Calculated properties

Formula, Symmetry, Case, experiment, Functional, Remark, Result
chalcopyrite CuGaSe2, #122, -, "volume = 21.76 Å³/atom (293 K, diffraction)", MS-PBEl, -, average volume per atom 22.2 A^3/atom
wurtzite ZnS, -, external pressure of 2 GPa, "ZnS (F-43m) at ambient pressure: thermal conductivity = 27.2 W/(m K) (298 K, multispectral-grade CVD); ZnS (cubic, F-43m) at ambient pressure: thermal conductivity = 26.6 W/(m K) (single crystal, 298 K); ZnS (wurtzite, P63mc) at ambient pressure: thermal conductivity = 27 W/(m K) (in the basal plane)", DFT-PBEsol, -, "minimum optical phonon frequency ω_min at the Γ point (imaginary modes negative) 67.12 cm^-1; lattice thermal conductivity (κxx + κyy + κzz)/3 at room temperature 43.95 W/(m·K); κL (⊥ c, 300 K) 43.75 W/(m·K); κL along the c axis at room temperature 44.35 W/(m·K); isotropic average of the lattice thermal conductivity tensor at room temperature in the absence of isotopic disorder 51.20 W/(m·K)"
Sr2ScO3Cl, #129, -, -, SevenNet-l3i5+D3(BJ) (machine-learned potential), -, minimum optical phonon frequency ω_min at the Γ point (imaginary modes negative) 49.26 cm^-1
CdPbTeO6, #149, cell parameters taken from CdSnTeO6, -, DFT-HSE06, -, calculated bandgap energy 2.61 eV
ScRhCuMg, #216, -, -, DFT-HSE06, -, bulk modulus B0 106 GPa
LiAgIn2SeS3, P1, -, -, DFT-r2SCAN, -, average volume per atom 24.5 A^3/atom
Al3P2Sb, #119, "biaxial ε∥ = +1%, (001) plane", -, DFT-PBEsol, -, average volume per atom 23.2 A^3/atom
TlMgGaCl6, #149, -, -, DFT-PBEsol, without LO-TO splitting, highest phonon wavenumber at q = 0 (without LO–TO splitting) 304 cm^-1
ZnSbTe, #31, -, -, PET-OMat-S (machine-learned potential), -, average volume per atom 27.4 A^3/atom
PbCdO2, #62, external pressure of 8 GPa, -, vdW-DF, -, average volume per atom 15.7 A^3/atom
Al5NAs4, #44, -, -, optB86b-vdW, -, average DOS within approximately ±0.2 eV of the Fermi level 0.013 states/eV per atom
In2S2Te, #71, -, -, DFT-PBEsol, -, bulk modulus B0 41 GPa
CdMn2SnO6, #146, -, -, DFT-PBEsol, -, minimum optical phonon frequency ω_min at the Γ point (imaginary modes negative) 111.6 cm^-1
AgCuCdSnSe4, I-4, -, -, DFT-HSE06, -, average volume per atom 26.5 A^3/atom
Os2AlInO8, P-1, -, -, DFT-HSE06, doubtful, "E_mix (ref. OsAlO4 and OsInO4, both P21/c) -9.264 meV/atom"
Ti3MoSi2, Fmm2, -, -, MACE-MPA-0 (machine-learned potential), -, average volume per atom 15.0 A^3/atom
Pb4CdSe2Te3, #160, -, -, rev-vdW-DF2, -, ΔHf -0.44 eV/atom
TiPd7, Fm-3m, -, -, EAM (force field), -, average volume per atom 15.2 A^3/atom
Zr2ZnC, #166, -, -, DFT (LDA), -, average volume per atom 15.7 A^3/atom
MgScIrCu, F-43m, -, -, DFT-PBEsol, -, average DOS within approximately ±0.2 eV of the Fermi level 0.542 states/eV per atom; average vF 5.024 10⁵ m/s; GH 40.98 GPa; VRH Young's modulus 110.8 GPa; elastic constant C11 150.2 GPa; elastic constant C12 112.7 GPa
Nb2Au, P4/nmm, -, -, DFT-PBEsol, -, basal-plane ρe-ph at room temperature 29.61 μΩ·cm; c-axis electron-phonon resistivity at room temperature 28.35 μΩ·cm; electron-phonon coupling constant λ 0.867; electronic MFP λe (T = 300 K) 4.988 nm
ZnTiN2, #156, -, -, DFT-r2SCAN, -, reciprocal of the direction-averaged inverse hole effective mass 0.426 m_0
TiNbSnC, #187, -, -, PET-OMat-S (machine-learned potential), -, minimum optical phonon frequency ω_min at the Γ point (imaginary modes negative) 75.54 cm^-1
Ru2O3, #167, -, -, DFT (LDA), -, average volume per atom 10.1 A^3/atom